Calculated properties

With rev-vdW-DF2, we obtain for spinel Cr2NiO4 in Fd-3m a length of lattice vector a of 8.264 Å. Measurements on Cr2NiO4 (Fd-3m) find a = 8.32 Å (H1_1 (spinel type), diffraction).
With RPBE, we obtain for CdYb2S4 in Fd-3m a length of lattice vector a of 11.353 Å. Experimentally, it has a = 11.068 Å (spinel).
With rVV10, we obtain for ThOS in P4/nmm a length of lattice vector a of 4.011 Å and a lattice constant c of 6.843 Å. Experimentally, ThOS (P4/nmm) has a = 3.973, c = 6.733 Å (PbFCl type, single crystal).
Calculations on Nowotny–Juza ZnLiP with PBE+D3 yield a length of lattice vector a of 5.640 Å. Measurements on it find a = 5.76 Å (filled zincblende).
With optB86b-vdW, we obtain for Ba2YCu4O8 in Cmmm a length of lattice vector a of 3.887 Å, a unit-cell parameter b of 27.012 Å and a lattice constant c of 3.838 Å. In the lab, it shows a = 3.868, b = 27.15, c = 3.834 Å (11 K, diffraction, on the paper's own axes).
With vdW-DF3-opt2, we obtain for Al2NiY in Cmcm a length of lattice vector a of 4.029 Å, a unit-cell parameter b of 10.219 Å and a lattice constant c of 6.839 Å.
With r2SCAN+U, we obtain for GdFe3(BO3)4 in R32 a length of lattice vector a of 9.578 Å and a lattice constant c of 7.600 Å. In the lab, GdFe3(BO3)4 (R32) shows a = 9.52, c = 7.544 Å (297 K, diffraction).
With PBEsol, we obtain for Sn5Ba in P6/mmm a length of lattice vector a of 5.331 Å and a lattice constant c of 7.057 Å. Experimentally, Sn5Ba (P6/mmm) has a = 5.368, c = 7.097 Å (hexagonal, AlB2-derived variant, 300 K, powder x-ray diffraction with Si internal standard).
With r2SCAN+D3, we obtain for Fe2B2O5 in P-1 (remark: D3 may have made this false) a length of lattice vector a of 3.222 Å, a unit-cell parameter b of 6.122 Å, a lattice constant c of 9.291 Å, a lattice angle α of 104.14 degrees, a β angle of 90.08 degrees and an angle between the a and b axes of 91.72 degrees. Measurements on it find a = 3.231, b = 6.157, c = 9.355 Å (single crystal, single-crystal diffraction, on the paper's own axes).
Calculations on CdI2-type GeI2 with r2SCAN-L yield a length of lattice vector a of 4.277 Å and a lattice constant c of 7.189 Å. Experimentally, it has a = 4.245 Å (CdI2 type).
With HSE06+D3, we obtain for MoSi2-type CuHf2 a length of lattice vector a of 3.121 Å and a lattice constant c of 11.105 Å. In the lab, it shows a = 3.17, c = 11.133 Å (MoSi2 type).
Calculations on rock-salt ZrC with r2SCAN+rVV10 yield a length of lattice vector a of 4.703 Å. Measurements on it find a = 4.698 Å (B1 (NaCl), MC_x).